GaAl2PAs2 (space group P3m1) (at 1 GPa) was studied in GW (G0W0 from PBE), where its calculated E_gap equals 1.72 eV.
Within r2SCAN, HfTe2 (hafnium(IV) telluride) (space group P-3m1) (+1.2% uniaxial strain along [0001]) is found to have a calculated E_gap of 0.00 eV.
Cs2AgSbI6 (space group Fm-3m) was studied in vdW-DF, where its calculated E_gap equals 0.54 eV.
Within r2SCAN, AuBr (aurous bromide) (space group F-43m) is found to have a calculated E_gap of 0.00 eV.
Within r2SCAN, Li3AsO4 (lithium orthoarsenate) (space group I4/mmm) is found to have a calculated E_gap of 1.93 eV.
Within r2SCAN, In3Ga2AlAs6 (space group C222) is found to have a calculated E_gap of 0.60 eV.
Ruddlesden-Popper distrontium titanate (space group I4/mmm) was studied in GW (G0W0 from PBE), where its calculated E_gap equals 3.86 eV. Experiment gives Sr2TiO4 (I4/mmm) a band gap of 3.33 eV (Ruddlesden-Popper n=1 layered perovskite, tetragonal, powder, UV-Vis diffuse reflectance).
LaLuSe3 (space group P21/m) was studied in PBEsol+D3(BJ) (remark: doubtful: it relaxed to a cell whose proportions differ from the given one's by over 8%), where its calculated E_gap equals 1.12 eV.
CdI2-type stannic selenide (at 2 GPa) was studied in LDA, where its calculated E_gap equals 0.00 eV. Experiment gives SnSe2 (P-3m1) at ambient pressure a band gap of 1.02 eV.
Within PBEsol, tetragonal SrC2 (space group I4/mmm) is found to have a calculated E_gap of 1.35 eV.
Within PBE+D3(BJ), TaW3S7Se (space group P3m1) (-1.5% biaxial strain in the (0001) plane) is found to have a calculated E_gap of 0.00 eV.
ST12 carbon was studied in HSE06@PBE, where its calculated E_gap equals 6.25 eV. In the lab, C (phase not stated) shows a band gap of 5.47 eV (300 K).